Calculated properties

[BLYP] zinc aluminum selenide(101) slab [I-42m], t_film = 14.6 Å: ionization energy = 5.67 eV
[PBEsol] trigermanium tetranitride [P31c], Cr at the Ge position (site 2 of 2), substitution level 1/12: net spin moment of the cell = 2 μB
[optB88-vdW] LaY2Ir7Cu2 [C2/m], Lu substituting for Y, 1 in 6 (remark: doubtful: it includes the strain energy of another functional's geometry): substitution energy = 0.06 eV
[HSE06] wurtzite-stannite Cu2CdSiSe4, Nb at the Cd position, substitution level 1/4: calculated widest gap near the Fermi level = 0.665 eV, calculated gap between filled and empty levels = 0.568 eV, net spin moment of the cell = 1 μB, largest spin moment on one atom = 0.748 μB
[HSE06] Hf2NbPd15Si3 [Cmmm]: density of states within about 0.4 eV of the Fermi level = 0.349 states/eV per atom
[r2SCAN] digallium pentatelluride [I4/m], Zn at the Ga position, 12.5% Zn-doped: calculated widest gap near the Fermi level = 1.238 eV, calculated gap between filled and empty levels = 0.000 eV; vs lab value: Ga2Te5 (I4/m): smallest direct gap 1.36 eV (film, optical absorption corrected for scattering)
[r2SCAN] WCr2(001) slab [I4/mmm], t_film = 13.2 Å (remark: doubtful): calculated band gap = 0.00 eV
[HSE06] Mg14NbGa [P-6m2], neutral Mg vacancy (next to 12 Mg), periodic cell with 32 atoms (remark: doubtful: the average over energy may be far from the value at the Fermi level itself, and can even change the other way): density of states within about 0.4 eV of the Fermi level = 0.338 states/eV per atom
[optB88-vdW] FeIr3Ga2(101) slab [P4/mmm], t_film = 8.5 Å (remark: doubtful: it includes the strain energy of another functional's geometry): surface energy = 2.30 J/m2
[HSE06] CdZn3STe3 [Pmm2], neutral S on the Te site (next to 1 Cd and 3 Zn), periodic cell with 32 atoms: calculated widest gap near the Fermi level = 1.447 eV, calculated gap between filled and empty levels = 1.447 eV
[HSE06] Hf3Co6B3Si2Ge [Fmm2]: calculated band gap = 0.00 eV
[PBEsol] Fe2TlSe2(100) slab [I4/mmm], t_film = 5.4 Å: mean distance to the nearest neighbour = 2.526 Å, distance between the film's outermost nuclei = 4.026 Å, shortest distance between two atoms = 2.305 Å